{"formula": "CaMn2SnO6", "sg": "R3", "case": "In at the Sn position, 1 in 4", "xc": "PBEsol", "calculated width of the largest electronic gap close to EF [eV]": 0.450, "calculated occupied-unoccupied gap [eV]": 0.000}
{"formula": "SrCaHf2O6", "sg": "Imm2", "xc": "r²SCAN", "calculated width of the largest electronic gap close to EF [eV]": 4.702, "calculated occupied-unoccupied gap [eV]": 4.702}
{"formula": "Cd2Zn4S5Se", "sg": "Pm", "case": "In at the Cd position (next to 4 S), 1 in 4", "xc": "LDA", "calculated width of the largest electronic gap close to EF [eV]": 0.914, "calculated occupied-unoccupied gap [eV]": 0.000}
{"formula": "germanium dioxide (GeO2)", "sg": "I4/m", "xc": "r2SCAN+D3(BJ)", "calculated width of the largest electronic gap close to EF [eV]": 3.805, "calculated occupied-unoccupied gap [eV]": 3.805, "measured": "GeO2 (rutile, P42/mnm): band gap = 4.68 eV"}
{"formula": "germanium diselenide (GeSe2)", "sg": "I-42d", "xc": "sX-LDA", "calculated width of the largest electronic gap close to EF [eV]": 2.220, "calculated occupied-unoccupied gap [eV]": 2.220, "measured": "GeSe2 (amorphous): optical gap = 2.2 eV (optical absorption)"}
{"formula": "Sn2SSe", "sg": "R3m", "xc": "rVV10", "calculated width of the largest electronic gap close to EF [eV]": 0.278, "calculated occupied-unoccupied gap [eV]": 0.278}
{"formula": "H6AsNO4", "sg": "I-42d", "case": "Sn at the As position, 1 in 4", "xc": "HSE06", "calculated width of the largest electronic gap close to EF [eV]": 4.759, "calculated occupied-unoccupied gap [eV]": 0.000, "net spin magnetisation per cell [μB]": 1}
{"formula": "In4GaNAs4", "sg": "I-4", "xc": "HSE06", "calculated width of the largest electronic gap close to EF [eV]": 0.353, "calculated occupied-unoccupied gap [eV]": 0.353}
{"formula": "Sc3InGaN5", "sg": "R3m", "case": "neutral O at an interstitial site, 40-atom cell", "xc": "r2SCAN+D3(BJ)-ATM", "calculated width of the largest electronic gap close to EF [eV]": 1.055, "calculated occupied-unoccupied gap [eV]": 1.055}
{"formula": "Mg7NiO8", "sg": "P4/mmm", "xc": "HSE06", "calculated width of the largest electronic gap close to EF [eV]": 3.589, "calculated occupied-unoccupied gap [eV]": 3.589, "maximum site-projected spin moment [μB]": 1.749}
{"formula": "wolframite-type indium vanadate", "xc": "sX-LDA", "calculated width of the largest electronic gap close to EF [eV]": 3.069, "calculated occupied-unoccupied gap [eV]": 3.069}
{"formula": "Al6As5Sb", "sg": "Pmm2", "case": "Si substituting for Al (site 1 of 4), 1 in 12", "xc": "HSE06", "calculated width of the largest electronic gap close to EF [eV]": 1.225, "calculated occupied-unoccupied gap [eV]": 0.000}
{"formula": "MgCd5Se2Te4", "sg": "P3m1", "case": "neutral vacant Se site (site 1 of 2), 36-atom cell", "xc": "HSE06", "calculated width of the largest electronic gap close to EF [eV]": 1.383, "calculated occupied-unoccupied gap [eV]": 1.383}
{"formula": "yttrium orthoaluminate (YAlO3)", "sg": "Pnma", "case": "Pd at the Al position, 25% Pd", "xc": "DD-PBE0", "remark": "doubtful", "calculated width of the largest electronic gap close to EF [eV]": 3.479}
{"formula": "Na2NiPbO4", "sg": "P2/m", "case": "F at the O position (next to 3 Na, 2 Ni and 1 Pb), 12.5% F", "xc": "HSEsol", "remark": "doubtful", "calculated width of the largest electronic gap close to EF [eV]": 0.433}
{"formula": "Mg3Y2Si3N8", "sg": "Pm", "case": "neutral N vacancy (site 1 of 6), 32-atom cell", "xc": "MS-B86bl", "calculated width of the largest electronic gap close to EF [eV]": 0.817, "calculated occupied-unoccupied gap [eV]": 0.360}
{"formula": "Ga6AlP3As4", "sg": "Cm", "case": "Ti substituting for Ga (site 3 of 6), 1 in 18", "xc": "PBEsol", "remark": "doubtful", "calculated width of the largest electronic gap close to EF [eV]": 0.533, "calculated occupied-unoccupied gap [eV]": 0.000}
{"formula": "AcZn2PN4", "sg": "I-42m", "xc": "HSEsol", "calculated width of the largest electronic gap close to EF [eV]": 2.639, "calculated occupied-unoccupied gap [eV]": 2.639}
{"formula": "Cu2BiInSe4", "sg": "I-42m", "case": "Ti substituting for Bi, 1 in 4", "xc": "HSE06", "calculated width of the largest electronic gap close to EF [eV]": 1.211, "calculated occupied-unoccupied gap [eV]": 1.211, "net spin magnetisation per cell [μB]": 1, "maximum site-projected spin moment [μB]": 0.907}
{"formula": "germanium disulfide (GeS2)", "sg": "P42/nmc", "case": "Pt at the Ge position, 1 in 8", "xc": "TPSS", "calculated width of the largest electronic gap close to EF [eV]": 0.457, "calculated occupied-unoccupied gap [eV]": 0.000, "measured": "undoped GeS2 (amorphous, glass): optical gap = 3.2 eV (approximate)"}
{"formula": "CaTi2O4-type magnesium aluminate", "case": "Ta at the Mg position, 1 in 10", "xc": "PBEsol", "calculated width of the largest electronic gap close to EF [eV]": 4.138, "calculated occupied-unoccupied gap [eV]": 0.541}
{"formula": "orthorhombic calcium titanate", "case": "Ba at the Ca position, 1 in 8", "xc": "optB88-vdW", "calculated width of the largest electronic gap close to EF [eV]": 2.366, "calculated occupied-unoccupied gap [eV]": 2.366, "measured": "undoped CaTiO3 (Pnma): band gap = 3.2 eV (powder, 295 K, UV-vis absorption)"}
{"formula": "Al3PSb2", "sg": "P3m1", "case": "neutral Al vacancy (site 2 of 6), 36-atom cell", "xc": "HSE06", "calculated width of the largest electronic gap close to EF [eV]": 0.723, "calculated occupied-unoccupied gap [eV]": 0.000}
{"formula": "InAlBP3", "sg": "P3m1", "case": "As at the P position (next to 1 B), 1 in 27", "xc": "HISS", "calculated width of the largest electronic gap close to EF [eV]": 1.226, "calculated occupied-unoccupied gap [eV]": 1.226}